- Ga2InSb3 (space group Pmm2): DFT (PBEsol) Hill-averaged shear modulus GH 26.02 GPa, modulus of elasticity (Hill average) 66.11 GPa, Hill-averaged Poisson ratio 0.271, HV (empirical estimate) 3.928 GPa, polycrystalline longitudinal elastic wave velocity vl 3.837 km s⁻¹, vt (polycrystal) 2.152 km s⁻¹
- NaCl-type BrCs: DFT (PBEsol) Hill-averaged shear modulus GH 5.74 GPa, modulus of elasticity (Hill average) 14.96 GPa, elastic stiffness c11 30.06 GPa, elastic stiffness c12 3.90 GPa, elastic stiffness c44 3.07 GPa, highest Γ-point phonon frequency of the simulation cell 75.64 cm-1 [lab value: BrCs (Pm-3m): shear modulus 8.8 GPa, Young's modulus 23.4 GPa (polycrystal, 220 K, Hill average computed from single-crystal elastic constants)]
- HfO6SnZn2 (space group R3): MACE-MPA-0 (machine-learned potential) Hill-averaged shear modulus GH 33.73 GPa, modulus of elasticity (Hill average) 94.24 GPa, highest Γ-point phonon frequency of the simulation cell 625.2 cm-1, ΔE_mix vs. R-3 ZnSnO3 and R-3 ZnHfO3 28.36 meV per atom, Hill-averaged Poisson ratio 0.397, polycrystalline longitudinal elastic wave velocity vl 5.200 km s⁻¹
- BeMgP4Sn2 (space group I-4): PET-OMAD-S (machine-learned potential) Hill-averaged shear modulus GH 31.95 GPa, modulus of elasticity (Hill average) 82.51 GPa, elastic stiffness c11 90.97 GPa, elastic stiffness c12 51.98 GPa, elastic stiffness c13 51.45 GPa, elastic stiffness c33 101.5 GPa
- Ga3Pd2Sr (space group P6/mmm): PET-OMat-S (machine-learned potential) Hill-averaged shear modulus GH 37.53 GPa, modulus of elasticity (Hill average) 97.48 GPa, elastic stiffness c11 118.1 GPa, elastic stiffness c12 48.42 GPa, elastic stiffness c13 60.05 GPa, elastic stiffness c33 167.5 GPa
- Ba4Cd2Bi3As (space group Cm): DFT (PBEsol) Hill-averaged shear modulus GH 16.55 GPa, modulus of elasticity (Hill average) 42.41 GPa, highest Γ-point phonon frequency of the simulation cell 146.0 cm-1, ΔE_mix vs. Cmc21 Ba2CdBi2 and Cmc21 Ba2CdAs2 5.610 meV per atom, Hill-averaged Poisson ratio 0.281, polycrystalline longitudinal elastic wave velocity vl 2.854 km s⁻¹
- Ni3PbSn2 (space group R32): PET-OMat-S (machine-learned potential) Hill-averaged shear modulus GH 34.38 GPa, modulus of elasticity (Hill average) 92.50 GPa, elastic stiffness c11 130.4 GPa, elastic stiffness c12 93.11 GPa, elastic stiffness c13 74.17 GPa, elastic stiffness c33 153.6 GPa
- Al2B3Ga2Sb7 (space group I-4m2): DFT (PBEsol) Hill-averaged shear modulus GH 39.44 GPa, modulus of elasticity (Hill average) 99.20 GPa, elastic stiffness c11 121.8 GPa, elastic stiffness c12 31.37 GPa, elastic stiffness c13 47.17 GPa, elastic stiffness c33 119.8 GPa
- Te (space group P3_121): DFT (PBEsol) Hill-averaged shear modulus GH 23.46 GPa, modulus of elasticity (Hill average) 58.00 GPa, elastic stiffness c11 53.84 GPa, elastic stiffness c12 13.10 GPa, elastic stiffness c13 33.78 GPa, elastic stiffness c33 88.34 GPa [lab value: shear modulus 16 GPa (trigonal), Young's modulus 41 GPa, C11 32.8 GPa (trigonal, adiabatic), C12 8.45 GPa (single crystal), C13 24.9 GPa (single crystal), C33 70.8 GPa (trigonal, single crystal, 298 K)]
- CaSn3Te4 (space group Pm-3m): PET-OMAD-S (machine-learned potential) Hill-averaged shear modulus GH 21.73 GPa, modulus of elasticity (Hill average) 55.09 GPa, highest Γ-point phonon frequency of the simulation cell 170.4 cm-1, ΔE_mix vs. Fm-3m SnTe and Fm-3m CaTe 8.130 meV per atom, Hill-averaged Poisson ratio 0.268, polycrystalline longitudinal elastic wave velocity vl 3.370 km s⁻¹
- Ta5V (space group P-3m1): DFT (PBEsol) Hill-averaged shear modulus GH 65.21 GPa, modulus of elasticity (Hill average) 176.8 GPa, elastic stiffness c11 292.1 GPa, elastic stiffness c12 163.0 GPa, elastic stiffness c13 157.7 GPa, elastic stiffness c33 297.4 GPa
- Ir2MgSc3 (space group P4/mmm): PET-MAD-S 1.6 (machine-learned potential) Hill-averaged shear modulus GH 31.82 GPa, modulus of elasticity (Hill average) 83.29 GPa, elastic stiffness c11 135.4 GPa, elastic stiffness c12 56.22 GPa, elastic stiffness c13 65.92 GPa, elastic stiffness c33 65.98 GPa